DFT results

Crystal & Symmetry & Case & Functional & Calculated smallest valence-to-conduction band gap at the same k-point [eV] & measured \\
\hline
CoSbO4 & Imma, #74 & (110) surface plane, film 4.2 angstroms in thickness & HSE03 & 2.708 & - \\
Al2CS & R3m, #160 & - & DFT-PBEsol & 1.726 & - \\
Al2InGa3Sb6 & P31m, #157 & (10-10) surface plane, film 19.7 angstroms in thickness & DFT-HSE06 & 1.220 & - \\
rocksalt rubidium fluoride & Fm-3m, #225 & - & PBEsol+D3(BJ) & 5.957 & optical gap = 9.5 eV (lowest absorption peak) \\
Al3NAs2 & I-4m2, #119 & - & HSE06@PBE & 0.904 & - \\
ScInAlN3 & P3m1, #156 & (11-20) surface plane, film 7.9 angstroms in thickness & DFT-PBE & 0.330 & - \\
2H-tin disulfide & P-3m1, #164 & two-dimensional structure, 3-layer & DFT (LDA) & 1.555 & bulk SnS2 (CdI2 type (C6), P-3m1): smallest direct gap = 2.88 eV (direct transition, optical absorption) \\
SnSi2C3 & Imm2 & - & DFT (LDA) & 1.156 & - \\
GeSiN2O & P21 & - & revPBE & 3.753 & - \\
SnZnS2 & R3m, #160 & two-dimensional structure, 2-layer & DFT (LDA) & 1.399 & - \\
zinc-blende CuCl & F-43m & (110) surface, 11.2 Å film & DFT-HSE06 & 3.139 & bulk CuCl (F-43m): band gap = 3.35 eV (298 K, direct) \\
beta-TaNO & - & (010) surface plane, film 10.1 angstroms in thickness & HSE06@PBE & 1.690 & bulk TaNO (P21/c): smallest direct gap = 2.67 eV (powder, optical) \\
HfZrS4 & C2/m & sheet, 2 layers & PBE+D3(BJ) & 1.034 & - \\
InGaN2 & P3m1 & - & DFT-PBEsol & 0.424 & In0.5Ga0.5N (alloy, wurtzite, P63mc): band gap = 1.75 eV (film, 295 K, optical absorption) \\
wurtzite cadmium selenide & - & (10-10) surface plane, film 7.6 angstroms in thickness & HSE06+D3(BJ) & 2.192 & bulk CdSe (P63mc): band gap = 1.8 eV (295 K) \\
silver nitrite (AgNO2) & Imm2, #44 & two-dimensional structure, 5-layer & HSE06@PBE & 3.020 & - \\